DFT results

Measurements on Bi7O5F11 (C2) find a = 13.524, b = 5.529, c = 9.189 Å (293 K, powder X-ray diffraction, on the paper's own axes). With rev-vdW-DF2, we obtain for monoclinic Bi7O5F11 (C2) an a of 13.533 Å, a cell parameter along the b axis of 5.568 Å, a c of 9.234 Å and a ∠(a, c) of 95.84 degrees.
As measured, CdSiAs2 (I-42d) has a = 5.884, c = 10.882 Å (chalcopyrite, 298 K). With revPBE, we obtain for chalcopyrite CdSiAs2 an a of 6.021 Å and a c of 11.146 Å.